ScPb2TaO6 [Amm2]; HSE06; calculated minimum direct band gap 3.896 eV
magnesium cadmium calcium telluride Mg2CdCaTe4 [No. 8]; PBEsol; lowest zone-centre optic mode frequency (negative when imaginary) 17.66 1/cm
iron chromium sulfide FeCr3S8 [No. 148]; PBEsol; total magnetic moment per atom 0.51 μB/atom
Co3PtSiGe [Pm]; PBE; calculated Eg 0.00 eV
ordered Sn0.5Ge0.5 [No. 119]; PET-MAD-S 1.6 (machine-learned potential); mean atomic volume 23.4 Å3/atom
CuAlI3Br [Cm]; PBE+D3(BJ); mean atomic volume 29.4 Å3/atom
Mg2Zn3O5 [R3m]; PBEsol; hole effective mass mh* harmonically averaged over directions 0.787 m_e
MgFeClBr3, sheet; r2SCAN; total magnetic moment per atom 0.67 μB/atom
15R-zinc(II) sulfide; r2SCAN+D3(BJ); formation energy -1.03 eV per atom; vs measured: ZnS (phase not stated): formation enthalpy -205.98 kJ/mol (298.15 K)
CuAu-type copper indium ditelluride; PBE; mean atomic volume 31.4 Å3/atom; vs measured: CuInTe2 (I-42d): volume 29.33 Å³/atom (diffraction)
ordered Sn0.5Ge0.25Si0.25 [No. 25]; PET-OMat-S (machine-learned potential); mean atomic volume 28.8 Å3/atom
SnSi5C6 [P3m1]; PBEsol; formation energy -0.01 eV per atom
ordered AuAl1.25Ga0.75 [No. 215]; PBE; calculated Eg 0.00 eV
Si7C [No. 215]; SevenNet-l3i5 (machine-learned potential); mean atomic volume 17.9 Å3/atom
BaTi2Sb2S [P4/mmm]; WC; total magnetic moment per atom 0.25 μB/atom
anatase titania; LDA; calculated Eg 2.09 eV; vs measured: band gap 3.2 eV (anatase, bulk value)
magnesium cobalt copper carbide Mg2Co3Cu3C2 [No. 115], external pressure of 7.5 GPa; PBEsol; mean atomic volume 10.6 Å3/atom
sodium thallium zinc fluoride NaTlZn2F6 [No. 25], external pressure of 7.5 GPa; GW (G0W0 from PBEsol); calculated Eg 6.63 eV
Zn3SiTe [Pmmm]; MACE-MPA-0 (machine-learned potential) (remark: doubtful: it relaxed to a cell whose proportions differ from the given one's by over 8%); formation energy 0.15 eV per atom
MnAl2Te4 [I-42m], +3.6% shear strain between [001] and [100]; PBE; average nearest-neighbor distance ⟨dNN⟩ 2.666 Å; minimum first-shell coordination distance d_min of Mn 2.707 Å; distance from Mn to its farthest first-shell neighbor 2.722 Å
neodymium copper oxide (Nd2CuO4) [No. 139], +1.5% axial strain in the [100] direction; PBEsol; mean atomic volume 12.8 Å3/atom; vs measured: unstrained Nd2CuO4 (I4/mmm): volume 13.45 Å³/atom (20 K, diffraction)
Hf4Zr2C3N3 [No. 8]; r2SCAN; calculated Eg 0.00 eV
Ni4TiSiO8 [No. 216], +0.8% axial strain in the [001] direction; PBEsol; density 5.375 g/cm^3; average nearest-neighbor distance ⟨dNN⟩ 1.824 Å; minimum first-shell coordination distance d_min of O 1.674 Å; distance from O to its farthest first-shell neighbor 2.008 Å; mean transverse normal strain -0.267 %
trigonal Se [P3221]; AM05; lowest zone-centre optic mode frequency (negative when imaginary) 117.2 1/cm
LaYSc2O6 [Cm], +1% biaxial strain in the (001) plane; SevenNet-0 (machine-learned potential); mean atomic volume 13.7 Å3/atom
Ge11C [No. 156]; PBE; N(E) within ~0.4 eV of EF 0.121 states/eV per atom; shear modulus (VRH average) 43.99 GPa; Young's modulus E in the Hill approximation 107.9 GPa; elastic tensor component C11 124.5 GPa; elastic tensor component C12 44.21 GPa; elastic tensor component C13 22.64 GPa
ordered In0.75Al0.25P [No. 115]; GW (G0W0 from PBEsol); calculated minimum direct band gap 1.712 eV; vs measured: In0.75Al0.25P (alloy, P63mc): band gap 2.05 eV (nanostructure, 300 K, cathodoluminescence)
ordered CoSn0.5Si0.5 [No. 44], -1% (100) biaxial strain; PBE; N(E) within ~0.4 eV of EF 0.645 states/eV per atom; ΔE vs. the undeformed cell 2.828 meV atom⁻¹; mean biaxial stress (tension positive) -3.042 GPa
ordered Sn0.25Si0.25Ge0.5 [No. 156], +2% equibiaxial strain in (0001), other strain components zero; GFN1-xTB (tight binding); ΔE vs. the undeformed cell 8.804 meV atom⁻¹; mean biaxial stress (tension positive) 2.620 GPa
tantalum titanium vanadium oxide Ta2TiVO8 [No. 44]; revTPSS (remark: doubtful: it includes the strain energy of another functional's geometry); formation energy -2.70 eV per atom
MoAg intermetallic [No. 65]; PET-OMAD-S (machine-learned potential); shear modulus (VRH average) 59.10 GPa; Young's modulus E in the Hill approximation 161.0 GPa; isotropic Poisson ratio (VRH) 0.362; longitudinal sound velocity vl (polycrystalline) 5.037 km s⁻¹; transverse acoustic velocity vT in polycrystalline form 2.344 km s⁻¹; Debye temperature ΘD from the average sound velocity 313.6 K
hafnium zirconium molybdenum nitride HfZrMoN3 [No. 164]; PET-OMat-S (machine-learned potential); shear modulus (VRH average) 92.39 GPa; Young's modulus E in the Hill approximation 247.5 GPa; elastic tensor component C11 361.2 GPa; elastic tensor component C12 213.4 GPa; elastic tensor component C13 194.2 GPa; elastic tensor component C33 386.8 GPa